Compound; Space group; System; Method; Remark; Result; measured
half-Heusler SnAuHo; -; +3% equibiaxial strain in (001); MACE-MPA-0 (machine-learned potential); -; cell volume per atom 26.0 Å³/atom; unstrained SnAuHo (F-43m): volume 24.22 Å³/atom (diffraction)
Al2O3; R3m; +1.5% biaxial strain in the (0001) plane; rigid-ion Morse (force field); without LO-TO splitting; top zone-centre optical mode 872 cm^-1; unstrained Al2O3 (corundum, R-3c): highest zone-centre phonon 751 cm⁻¹ (ceramic, Raman backscattering)
ZnSn2O3; C2/m, no. 12; -; DFT (PBEsol); -; E_form -1.31 eV atom⁻¹; -
GeSiO4; Cmmm, no. 65; [010], [100] shear strain component = +3%; HSE06@PBE; -; theoretical electronic band gap 4.65 eV; -
HfGeO4; Cmmm, no. 65; -; GW (G₀W₀@LDA); -; theoretical smallest direct gap 3.581 eV; -
CuNa2LiSe2; P-6m2, no. 187; -; DFT (PBEsol); -; theoretical electronic band gap 0.29 eV; -
hexagonal ZnSe; -; +0.75% equibiaxial strain in (0001); DFT (PBEsol); without LO-TO splitting; top zone-centre optical mode 213 cm^-1; unstrained ZnSe (zinc blende, F-43m): highest zone-centre phonon 205 cm⁻¹ (powder, 300 K, Raman scattering)
Sc2Se2Te; -; isolated sheet; DFT (PBEsol); doubtful; ionisation energy 5.37 eV; -
Zn3LaB; Pm-3m, no. 221; under 4 GPa; DFT (PBE); -; "lattice constant a 4.384 Å; density 6.817 g cm⁻³; mean nearest-neighbour distance 2.373 Å; mean bond length between the Zn site and its 2 nearest neighbours 2.192 Å"; -
NbSn2S3Se3; P3m1; -1.5% biaxial strain in the (0001) plane; PBE+D3(BJ); -; out-of-plane strain ε_⊥ for the (0001) orientation 1.057 %; -
Ge4S2SeTe; Cm, no. 8; under uniaxial strain of +3% in the [001] direction, other dimensions fixed; HSE06@PBE; -; theoretical electronic band gap 0.49 eV; -
wurtzite GaN; P63mc; +2% biaxial strain in the (0001) plane, other dimensions held; GW (G₀W₀@PBEsol); -; theoretical smallest direct gap 2.770 eV; unstrained GaN (wurtzite, P63mc): band gap 3.39 eV (298 K)
AuAgGa4; Pmn21; -; revTPSS; doubtful: it includes the strain energy of another functional's geometry; E_form -0.07 eV atom⁻¹; -
Bi3Ba4; I-43d, no. 220; -; TPSS; doubtful; density of states within about 0.4 eV of the Fermi energy 0.629 states/eV per atom; -
Mg2AsI; R3m, no. 160; uniaxial strain ∥ [11-20]: +1.5%; DFT (PBEsol); -; "lattice constant a 4.408 Å; length of lattice vector c 22.09 Å; density 3.318 g cm⁻³; mean nearest-neighbour distance 2.609 Å; shortest center-to-vertex distance in the I coordination polyhedron 2.937 Å; maximum first-shell bond length around iodine 3.300 Å"; -
TiCr3Si4; R3, no. 146; in the Cr3MnSi4 lattice; DFT (PBE); -; density of states within about 0.2 eV of the Fermi energy 0.681 states/eV per atom; -
PbS; Cmcm, no. 63; -; rev-vdW-DF2; -; cell volume per atom 26.0 Å³/atom; PbS (Fm-3m): volume 26.06 Å³/atom (250 K, diffraction)
InSbSe2Te; R3m, no. 160; -; DFT-LDA; doubtful: the gap is so narrow that the bands may be inverted; effective mass of electrons 0.19 mₑ; -
ScGaO3; R-3c, no. 167; -; MACE-MPA-0 (machine-learned potential); -; "G_VRH 65.36 GPa; Hill-averaged Young's modulus 168.9 GPa; C11 282.3 GPa; C12 136.3 GPa; C13 80.32 GPa; C33 149.2 GPa"; -
Ni3N4; Fd-3m; on the lattice of Ni3O4; DFT (PBEsol); -; "mean nearest-neighbour distance 1.873 Å; mean bond length between the N site and its 4 nearest neighbours 1.916 Å"; -
alpha-cristobalite SiO2; P4_12_12, no. 92; uniaxial strain ∥ [110]: +1%; Vashishta (force field); -; cell volume per atom 13.6 Å³/atom; unstrained SiO2 (P41212): volume 14.11 Å³/atom (10 K, diffraction)
CaF2-type CoSi2; -; -; r2SCAN meta-GGA; -; "C44 100.8 GPa; Poisson's ratio (Voigt–Reuss–Hill average) 0.327; longitudinal acoustic velocity (polycrystalline average) 7.704 km s⁻¹; transverse sound velocity v_t of the polycrystalline aggregate 3.907 km s⁻¹; elastic Debye temperature θ_D 561.8 K"; C44 84 GPa (single crystal, 298 K, ultrasonic), Debye temperature 520 K (calorimetric, low-temperature specific heat)
Si3C; R3m, no. 160; under 10 GPa; DFT (PBE); -; "density of states within about 0.2 eV of the Fermi energy 0.232 states/eV per atom; Fermi velocity averaged over the Fermi surface 8.815 10⁵ m/s"; -
In2Ni4MnSc; R-3m, no. 166; -0.75% equibiaxial strain in (0001); DFT (PBE); -; magnetic moment 0.52 μ_B/atom; -